First-principles data

At the HSE06 hybrid DFT level, Rb2NiOs3O12 in C2 shows a theoretical minimum vertical gap between the valence and conduction bands of 0.70 eV. According to HSE06 hybrid DFT, K2TlCd2F7 in I4/mmm has a theoretical minimum vertical gap between the valence and conduction bands of 6.04 eV, a theoretical E_gap with SO coupling of 5.68 eV and a theoretical lowest direct bandgap including spin-orbit interaction of 5.79 eV. According to HSE06 hybrid DFT, BaSrCoO4 in P21/m has a theoretical minimum vertical gap between the valence and conduction bands of 3.31 eV. As measured, MgWO4 (P2/c) has an optical gap of 4.17 eV (at an unstated temperature, by ultraviolet–visible spectroscopy, on a sample made by solid-state reaction). As measured, MgWO4 (wolframite, monoclinic, P2/c) has a band gap of 4.06 eV. According to HSE06 hybrid DFT, MgWO4 (magnesium tungsten oxide) in I41/amd has a theoretical minimum vertical gap between the valence and conduction bands of 6.07 eV, a theoretical E_gap with SO coupling of 6.06 eV and a theoretical lowest direct bandgap including spin-orbit interaction of 6.06 eV. At the HSE06 hybrid DFT level, PrIn2Cl5 in Pnma (remark: 4f levels left out) shows a theoretical minimum vertical gap between the valence and conduction bands of 3.23 eV. According to HSE06 hybrid DFT, K2SrNpBr8 in P2/m has a theoretical minimum vertical gap between the valence and conduction bands of 2.42 eV. According to HSE06 hybrid DFT, K3Na3ScBr8 in R-3m has a theoretical minimum vertical gap between the valence and conduction bands of 1.67 eV. According to r2SCAN+rVV10, BePH in C2/m has a theoretical minimum vertical gap between the valence and conduction bands of 1.94 eV. According to r2SCAN+rVV10, Na2U3Se8 in C2/m has a theoretical minimum vertical gap between the valence and conduction bands of 0.07 eV and a theoretical E_gap with SO coupling of 0.00 eV. According to HSE06 hybrid DFT, Mn2IBrCl2 in R3m has a theoretical minimum vertical gap between the valence and conduction bands of 3.49 eV and a theoretical E_gap with SO coupling of 2.63 eV. At the r2SCAN meta-GGA level, CeTm3S6 in P21/m (remark: 4f levels left out) shows a theoretical minimum vertical gap between the valence and conduction bands of 0.50 eV. When Ca3GeO (Imma) is measured, the band gap is 0.8 eV (powder, diffuse reflectance) and the optical gap is 0.8 eV (from a Tauc plot for a direct gap, at room temperature, by diffuse reflectance, on a pressed powder). According to GW (G0W0@HSE06), cubic antiperovskite Ca3GeO has a theoretical minimum vertical gap between the valence and conduction bands of 0.90 eV, a spectral weight of the quasiparticle peak at the VBM of 0.74, a QP weight at the CBM of 0.74, a theoretical E_gap with SO coupling of 0.84 eV and a theoretical lowest direct bandgap including spin-orbit interaction of 0.84 eV. At the r2SCAN+rVV10 level, K2Cu2USe4 in C2/m shows a theoretical minimum vertical gap between the valence and conduction bands of 0.59 eV and a theoretical E_gap with SO coupling of 0.52 eV. According to HSE06 hybrid DFT, C5H5AgN2O2 in P21/c has a theoretical minimum vertical gap between the valence and conduction bands of 5.26 eV and a theoretical E_gap with SO coupling of 5.04 eV. At the HSE06 hybrid DFT level, Sr2ZnCoO2Se2 in P3m1 shows a theoretical minimum vertical gap between the valence and conduction bands of 3.22 eV. According to HSE06 hybrid DFT, luneburgite Mg3[BPO4(OH)3]2·6H2O has a theoretical minimum vertical gap between the valence and conduction bands of 7.33 eV and a theoretical E_gap with SO coupling of 7.20 eV.